First-principles data

Formula, Space group, Case, Method, Result, expt.
Pt3Sc, "R-3m, no. 166", -, DFT (r2SCAN), incompressibility 215 GPa, -
AgYSb2, "P4/nmm, no. 129", -, DFT (r2SCAN), incompressibility 70 GPa, -
HgBi2O4, "C2/m, no. 12", -, r2SCAN+D4, shear modulus G 23 GPa; tensile modulus 58 GPa, -
Al3VZr2, "P4/mmm, no. 123", -, DFT (r2SCAN), volume per atom 17.7 A^3/atom, -
Sn3NiY, "I4/mmm, no. 139", -, DFT (r2SCAN), total magnetic moment per atom 0.00 μ_B/atom, -
HfNb3Se2, Cm, -, r2SCAN+rVV10, shear modulus G 51 GPa; tensile modulus 130 GPa, -
Y3CTe, "Pm-3m, no. 221", -, r2SCAN+rVV10, ρ_calc 5.87 g/cc; energy relative to competing phases 252 meV atom⁻¹; cohesive energy 5.33 eV/atom; electronic DOS g(E_F) 0.63 per eV per atom, -
NiAs-type MgTe, -, -, r2SCAN+rVV10, E_f -1.01 eV/atom, "MgTe (wurtzite, P63mc): formation enthalpy -209.2 kJ/mol, or -1.084 eV/atom (298 K)"
ZnC2O4·2H2O, "C2/c, no. 15", -, r2SCAN+rVV10, volume per atom 8.9 A^3/atom, "volume 9.58 Å³/atom (293 K, diffraction)"
Re2HfN6, "Pbcn, no. 60", -, r2SCAN+rVV10, volume per atom 15.1 A^3/atom, -
Si2As2H7, "P-1, no. 2", -, DD-RSH-CAM with spin-orbit coupling, computed excess of the smallest direct bandgap over the fundamental bandgap at the DD-RSH-CAM level 0.17 eV, -
SbAsSe3, "Pnma, no. 62", interstitial H, "r2SCAN+rVV10, against HSE06's band edges", deepest defect level measured from the nearest band edge 0.10 eV; defect donor level below the conduction band edge 0.10 eV; acceptor level above the VBM 0.83 eV; H⁺ interstitial formation energy at the valence band edge 0.73 eV, -